First-principles data

Sn2Te5 (space group C2/m), (100) surface, 11.7 Å film / r²SCAN / calculated band gap 1.0 eV
Cu2HfP2 (space group P-3m1, No. 164) / r2SCAN+SOC / calculated band gap 0.0 eV
Sc3CP (space group Cmcm), (110) surface, 6.6 Å film / HSE06 / calculated band gap 0.0 eV
BeAg2SnS4 (space group I-42m), (100) surface, 7.9 Å film / HSE06 / calculated band gap 1.6 eV
TiFeIrGa (space group F-43m, No. 216), (110) slab, film thickness 6.3 Å / vdW-DF2 / calculated band gap 0.0 eV
Nb4AlGeC2 (space group P-6m2, No. 187), (11-20) slab, film thickness 4.7 Å / rev-vdW-DF2 / calculated band gap 0.0 eV
Sr2MgPt2Sn3 (space group Cm, No. 8), (010) slab, film thickness 11.1 Å / HSE06 / calculated band gap 0.0 eV
Mn2FeSn (space group F-43m), (110) surface, 4.2 Å film / r2SCAN+rVV10 / calculated band gap 0.0 eV
Ti3Se4 (space group C2/m), (110) surface, 6.7 Å film / PBEsol / calculated band gap 0.0 eV [experiment: bulk Ti3Se4 (C2/m): band gap 0 eV (metallic, no gap)]
IrCo5Al6 (space group Cmmm, No. 65), (010) slab, film thickness 18.2 Å / HISS / calculated band gap 0.0 eV
Pd3Te4 (space group C2/m, No. 12) / HSE06+D3(BJ) / calculated band gap 0.0 eV [experiment: Pd1.5Te2 (alloy): band gap 0 eV (a metal, no gap)]
CaSc2Zn9 (space group C2/m, No. 12), (100) slab, film thickness 4.3 Å / HISS / calculated band gap 0.0 eV